Simulation summary

Crystal	Space group	System	Functional	Remark	Result	measured
CoNi₃	Cmmm	-	PBEsol	-	unit cell dimension a 4.893 Å; unit-cell edge length b 6.959 Å; lattice constant c 2.439 Å; theoretical density 9.398 g/cm³; mean nearest-neighbour distance 2.439 Å; shortest center-to-vertex distance in the Co coordination polyhedron 2.439 Å	-
ZrMo₂NbN₄	Cmmm	-	PBE	-	E_form -0.76 eV/atom	-
TaSi₄C₅	P3m1	-	PET-OMat-S (machine-learned potential)	-	volume per atom 11.2 Å³ per atom	-
ordered ZnS₀.₅Se₀.₅	P3m1	-	LDA	-	volume per atom 20.2 Å³ per atom	-
wurtzite ZnSe	P63mc	started as wurtzite	SevenNet-0+D3(BJ) (machine-learned potential)	-	G_VRH 22.43 GPa; polycrystalline Young's modulus (Hill) 60.25 GPa; elastic stiffness constant C11 95.58 GPa; elastic stiffness constant C12 53.90 GPa; elastic stiffness constant C13 41.58 GPa; elastic stiffness constant C33 110.4 GPa	ZnSe (F-43m): shear modulus 29.1 GPa, Young's modulus 70 GPa (polycrystal, CVD)
SnGe₅	P2₁	-	WC	doubtful: it includes the strain energy of another functional's geometry	E_form 0.12 eV/atom	-
ordered Zr₀.₅Hf₀.₅Si	Pmmm	-	PBE	-	E_form -0.50 eV/atom	-
CuPt-ordered InSb₀.₅As₀.₅	-	-	AM05	-	density of states N(E) averaged over approximately EF ± 0.2 eV 0.033 states/eV per atom	-
Ga2AlAs2Sb	Imm2	-	LDA	-	electron effective mass m* 0.04 m₀	-
Na2Pb2Cl3I3	P-4m2	at 2 GPa	PBE	-	electron effective mass m* 0.39 m₀	-
ordered W₀.₅Mo₀.₅SSe	P6̄m2	-1.5% (0001) biaxial strain	MACE-MPA-0+D3(BJ) (machine-learned potential)	-	E(ε) − E(0) 7.049 meV atom⁻¹; mean in-plane stress (negative in compression) -4.037 GPa	-
CdZn11	Pmm2	+0.5% biaxial strain in the (100) plane	PBE	-	calculated band-gap energy 0.00 eV	-
RuNi3Si8	C2/m	-	r2SCAN+rVV10	-	E_form -0.39 eV/atom	-
ScIrCo	Pnma	-	PBE	-	E_form -0.42 eV/atom	-
ZrNbO₄	P4/mmm	[110]–[001] shear strain: +2.25%	optB88-vdW	-	density of states N(E) averaged over approximately EF ± 0.2 eV 0.726 states/eV per atom	-
Cd₃Se₂Te	P3m1	+2% (0001) biaxial strain	bond-order (force field)	-	E(ε) − E(0) 5.786 meV atom⁻¹; mean in-plane stress (negative in compression) 1.544 GPa	-
nickel(II) orthosilicate (Ni₂SiO₄)	Fd3̄m	AFM stacking of FM (001) layers	PBEsol+U	-	magnetic moment per atom 0.00 μB per atom	-
MnBi₂SnO₆	Cm	-	PBE	-	density of states N(E) averaged over approximately EF ± 0.2 eV 0.103 states/eV per atom; spin polarisation in the vicinity of the Fermi level 16.96 %; largest local spin magnetic moment μ_spin 3.776 μB	-
HfS2	-	sheet	LDA	-	CBM depth below vacuum 5.40 eV	-
zinc-blende GeC	F-43m	+1% biaxial strain in the (001) plane	PBE	-	volume per atom 12.4 Å³ per atom	-
Zr₃WN₄	P6̄m2	-	PET-OMAD-S (machine-learned potential)	-	lowest ω_opt(Γ) (< 0 if imaginary) 87.87 1/cm	-
ordered Na₀.₇₅Li₀.₂₅Br	P4̄3m	-	MACE-MPA-0 (machine-learned potential)	-	longitudinal wave velocity of the polycrystalline aggregate 2.692 km/s; polycrystalline transverse sound velocity 0.938 km/s; ΘD (elastic) 98.40 K	-
Al2NP	R3m	+0.75% biaxial strain in the (0001) plane	PET-MAD-S 1.6 (machine-learned potential)	-	volume per atom 15.1 Å³ per atom	-
NaAuTe	P4/nmm	-	LDA	-	elastic stiffness constant C44 2.80 GPa; isotropic Poisson ratio (VRH) 0.406	-
bismuth niobate (BiNbO₄)	Cmmm	-	SevenNet-0 (machine-learned potential)	-	E_form -1.98 eV/atom	-
MnNi₃Al₂	P4/mmm	-	PBEsol	-	magnetic moment per atom 0.68 μB per atom	-
NbMoN₂	P3̄m1	-	PBEsol	-	lowest ω_opt(Γ) (< 0 if imaginary) 198.4 1/cm	-
CuAu-ordered In₀.₅Ga₀.₅Sb	P4̄m2	+1% (001) biaxial strain	PBE+D3(BJ)	-	lowest ω_opt(Γ) (< 0 if imaginary) 39.26 1/cm	-
SnSi₂CGe₂	P3m1	-	PBEsol	-	lowest ω_opt(Γ) (< 0 if imaginary) 64.56 1/cm	-
ordered In₀.₂Al₀.₈As₀.₈Sb₀.₂	Imm2	+2.4% strain along the [100] axis, no transverse cell relaxation	LDA	-	mean nearest-neighbour distance 2.508 Å; shortest center-to-vertex distance in the Al coordination polyhedron 2.469 Å; maximum first-shell Al–neighbour separation r_max 2.636 Å	-
NbW₃S₃Se₅	Cm	-	PBE+D3(BJ)	doubtful	density of states N(E) averaged over approximately EF ± 0.4 eV 0.268 states/eV per atom	-
YScV2O6	P-3m1	no spin	PBE	-	volume per atom 11.9 Å³ per atom	-